r2SCAN meta-GGA predicts that trigonal In2Ga4P3As3 in P3m1 has an atomic volume of 23.3 A^3/atom.
GGA-PBEsol gives Cs6Au2I3Br in C2 a G_VRH of 4.64 GPa, a polycrystalline Young's modulus (Hill) of 12.07 GPa, a maximum zone-centre phonon frequency ω_max of the modelled cell of 79.02 1/cm, a formation energy referenced to the Immm phases of Cs3AuI2 and Cs3AuBr2 of 2.182 meV/atom, a ν_H of 0.300 and a polycrystalline longitudinal elastic wave velocity v_l of 1.899 km s⁻¹.
r2SCAN meta-GGA predicts that TiNb2TaC4 in Pmmm has an atomic volume of 11.0 A^3/atom.
HSE06 hybrid DFT gives hexagonal Ni2InSn in P63/mmc (remark: without LO-TO splitting) a highest-frequency Γ mode without LO–TO splitting of 222 1/cm.
r2SCAN meta-GGA predicts that monoclinic Cs2RbTlPd2S4 in Cm (+2.25% shear deformation between [001] and [010]) (remark: without LO-TO splitting) has a highest-frequency Γ mode without LO–TO splitting of 316 1/cm.
revTPSS predicts that hexagonal Au3Sn in P63/mmc (remark: doubtful: it relaxed to a cell whose proportions differ from the given one's by over 8%) has a DOS within ~0.2 eV of E_F of 0.343 states/eV per atom.
GGA-PBEsol predicts that hexagonal YAgGa in P63/mmc has an E_form of -0.54 eV per atom.
TASK predicts that MgAgAs-type ScAuSn (uniaxial strain ε = -2% along [001]) has a calculated E_g (direct) of 1.567 eV.
r2SCAN meta-GGA gives tetragonal NbIrCo2 in P4/mmm a calculated electronic band gap of 0.00 eV.
HSE06 hybrid DFT gives monoclinic BaSr3Mg2AsP3 in Cm a calculated electronic band gap of 1.82 eV.
WC predicts that trigonal Hf2Ta3N4 in P-3m1 has a DOS within ~0.2 eV of E_F of 0.338 states/eV per atom.
HSE06 hybrid DFT predicts that trigonal In5GaAs3Bi3 in P3m1 (remark: doubtful: it includes the strain energy of another functional's geometry) has an E_form of -0.15 eV per atom.
PBEsol+DMFT gives 2H-NbS2 in P63/mmc a maximum PM-phase persistent d-shell moment of 0.237 μ_B, a max. instantaneous d moment of 1.691 μ_B and a mass enhancement factor of 1.163.
r2SCAN meta-GGA predicts that tetragonal BaPdN in P42/mmc has an E_form of -0.54 eV per atom.
HSE06 hybrid DFT gives monoclinic CoBa2I6 in C2/m a magnetization M of 0.33 μB/atom.
r2SCAN meta-GGA gives tetragonal CsZn4BiAs2 in P4/mmm (under 2 GPa) a minimum optical phonon frequency ω_min at the Γ point (imaginary modes negative) of -45.28 1/cm.
PBE0 predicts that Ba2Sr2P2O in I4/mmm has a calculated E_g (direct) of 1.917 eV.
PBEsol+SOC gives trigonal TaNb2Si3C6 in P3m1 (lattice parameters set to TaTi2Si3C6 values) a calculated electronic band gap of 0.00 eV.
vdW-DF3-opt2 predicts that trigonal Ca2MgS3 in P-3m1 has a minimum optical phonon frequency ω_min at the Γ point (imaginary modes negative) of 129.0 1/cm.
r2SCAN meta-GGA predicts that tetragonal Fr3LaF6 in I4/m (remark: doubtful: two programs disagree under PBEsol) has a m_h* (harmonic average over directions) of 1.335 m_0.
GGA-PBEsol gives hexagonal TaCu3 in P-6m2 an electron-phonon resistivity at 300 K of 22.3 μΩ-cm.
r2SCAN-L predicts that orthorhombic TaZrCN in Pmm2 has a DOS within ~0.2 eV of E_F of 0.253 states/eV per atom.
MACE-MPA-0 (machine-learned potential) gives monoclinic TlSbF4 in C2 ((001) in-plane biaxial strain of -1%) an atomic volume of 23.0 A^3/atom. As measured, unstrained TlSbF4 (P21/c) has a volume of 18.04 Å³/atom (diffraction).
HISS+SOC predicts that hexagonal Ti4AlC2As in P-6m2 has a calculated electronic band gap of 0.00 eV.